{"formula": "cubic BaZrO3", "sg": "Pm-3m", "xc": "DFT (PBEsol)", "atomic volume [Å³ per atom]": 14.6, "expt.": "volume = 14.73 Å³/atom (diffraction)"}
{"formula": "fluorite-type MgF2", "xc": "HSE06 hybrid DFT", "computed E_g^dir [eV]": 9.306, "expt.": "MgF2 (P42/mnm): band gap = 12.4 eV (reflectance)"}